Computed values

ZrI2 (#160) / r2SCAN+rVV10 / cell volume per atom 30.9 Å^3/atom; vs measured: ZrI2 (P21/m): volume 31.61 Å³/atom (diffraction)
Mg8O7(OH)2 (P-1) / r2SCAN+rVV10 / cell volume per atom 8.9 Å^3/atom
Ba2CoTaSe6 (#164) / r2SCAN+rVV10 / cell volume per atom 25.1 Å^3/atom
LiBeCl3 (#21) / r2SCAN0 / cell volume per atom 20.8 Å^3/atom
LiInS2 (#155) / DFT (PBE) / cell volume per atom 29.2 Å^3/atom; vs measured: LiInS2 (Pna21): volume 22.43 Å³/atom (diffraction)
Ca4LaO(BO3)3 (Cm) / DFT (PBE) / cell volume per atom 13.2 Å^3/atom; vs measured: volume 13.01 Å³/atom (diffraction)
AgFe2VO6 (C2) / DFT (PBE) / cell volume per atom 17.2 Å^3/atom
KBa4Nb3O12 (#229), no spin / DFT (r2SCAN) / cell volume per atom 15.1 Å^3/atom